Calculated properties

crystal & space group & system & functional & remark & volume per atom [Å³/atom] & experiment \\
\hline
HfSn$_3$S$_5$Te$_3$ & P3m1 & - & rev-vdW-DF2 & - & 26.1 & - \\
TiTa$_2$NiSi$_4$ & Pmm2 & at 3 GPa & MACE-MPA-0 (machine-learned potential) & doubtful: it relaxed to a cell whose proportions differ from the given one's by over 8% & 14.4 & - \\
C$_4$H$_4$GaI$_3$N$_2$ & P-1 & +0.8% biaxial strain in the (001) plane & r2SCAN+D3(BJ) & - & 19.7 & unstrained C4H4GaI3N2 (P-1): volume 19.56 Å³/atom (123 K, diffraction) \\
KNaMnCl6 & P312 & - & r2SCAN+rVV10 & - & 27.1 & - \\
Cu2MgCl4 & I-42m & - & MACE-MPA-0 (machine-learned potential) & - & 24.2 & - \\
VFeCoAu & Pmmm & - & PET-OMat-S (machine-learned potential) & - & 13.1 & - \\
ordered K$_{0.5}$Rb$_{0.5}$CdIrCl$_6$ & C2 & - & PET-OMat-S (machine-learned potential) & - & 30.1 & - \\
C$_{22}$H$_{14}$N$_2$O$_2$S & C2/c & +0.8% biaxial strain in the (100) plane & r2SCAN+D4 & - & 10.5 & unstrained C22H14N2O2S (C2/c): volume 10.67 Å³/atom (293 K, diffraction) \\
TaVMo & Imma & - & DFT-PBEsol & - & 15.6 & - \\
CoPtPd6Si8 & Pm & - & MACE-MPA-0 (machine-learned potential) & - & 14.4 & - \\
Sr$_2$Bi$_2$O$_7$ & Imma & - & DFT (r2SCAN) & - & 15.2 & - \\
ScBiSb$_2$S$_3$Te$_3$ & Pm & - & r2SCAN+D3(BJ) & - & 28.7 & - \\
SnAl$_2$O$_4$ & Cmcm & - & DFT (LDA) & - & 10.2 & - \\
ErTiSi & P4/nmm & +2.4% biaxial strain in the (110) plane & DFT (r2SCAN) & doubtful: the cell isn't fully relaxed & 21.2 & - \\
CO2 & P42/mnm & - & PET-MAD-S 1.6+D3(BJ) (machine-learned potential) & - & 14.2 & CO2 (Pa-3): volume 14.82 Å³/atom (150 K, diffraction) \\
Co$_2$N & Pbcn & - & r2SCAN-L & - & 9.0 & Co2N (Pnnm): volume 9.52 Å³/atom (diffraction) \\
Mn$_2$FeAl$_3$ & P4/mmm & - & PET-OMat-S (machine-learned potential) & - & 12.5 & - \\
Ta$_5$Os & P4/mmm & - & MACE-MPA-0 (machine-learned potential) & - & 17.5 & - \\
n = 2 Ruddlesden–Popper Sr$_3$Ti$_2$O$_7$ & - & - & DFT (r2SCAN) & - & 13.0 & volume 12.92 Å³/atom (diffraction) \\
Ni$_5$In$_2$ & Cccm & - & DFT-PBEsol & - & 13.1 & - \\
CaGe2S3 & I4/mmm & - & DFT (r2SCAN) & - & 21.1 & - \\
Li$_5$NBr$_2$ & Immm & - & PET-OMAD-S+D3(BJ) (machine-learned potential) & - & 15.8 & - \\
Zn$_2$SbTi$_3$O$_8$ & R-3m & - & MACE-MPA-0 (machine-learned potential) & - & 12.0 & - \\
PbHg$_2$SSe$_2$ & P3m1 & - & vdW-DF-cx & - & 24.3 & - \\